Zr4CdGa (I422), uniaxial [110] strain of +2% / GGA-PBEsol / volume 20.8 Å³/atom
Ga7P2AsSb4 (R3m) / GGA-PBEsol / volume 25.2 Å³/atom
In2Ga3As2Sb3 (R3m), biaxially strained by +0.5% in the (10-10) plane / r2SCAN0 / volume 28.4 Å³/atom
WMo3S6Te2 (P3m1), biaxially strained by +2.4% in the (0001) plane / r2SCAN+rVV10 / volume 20.6 Å³/atom
Sn2GeSe2S (Cm) / DFT-LDA / volume 23.6 Å³/atom
ilmenite-type CaPbO3 / PBE0 / volume 14.3 Å³/atom
Cs2RbMg3H9 (R-3m), uniaxial [11-20] strain of -2% / GGA-PBEsol / volume 15.4 Å³/atom
K2MgGeSe4 (I-42m) / r2SCAN meta-GGA / volume 27.2 Å³/atom
Hf2TiSe6 (R-3), biaxially strained by +3% in the (0001) plane / rVV10 / volume 25.7 Å³/atom
Cs2SrPb2Se4 (C2/m), biaxially strained by -0.5% in the (001) plane / r2SCAN meta-GGA / volume 36.9 Å³/atom
alpha-Zn2V2O7, biaxially strained by +2% in the (001) plane / r2SCAN meta-GGA / volume 13.5 Å³/atom [experiment: unstrained Zn2V2O7 (C2/m): volume 12.71 Å³/atom (diffraction)]
SrSnZnSb2 (Cmc21) / GGA-PBEsol / volume 28.1 Å³/atom
Si (Ia-3), +0.5% biaxial strain in the (111) plane / HSEsol / volume 18.0 Å³/atom [experiment: unstrained Si (Ia-3): volume 18.26 Å³/atom (diffraction)]
AgNbO3 (R-3c) / GGA-PBEsol / volume 11.9 Å³/atom [experiment: AgNbO3 (Pbcm): volume 12.15 Å³/atom (292 K, diffraction)]
CuPSe (Pmn21) / HSE06 hybrid DFT / volume 17.8 Å³/atom
Sn3TeS2Se3 (P3m1) / r2SCAN+rVV10 / volume 26.2 Å³/atom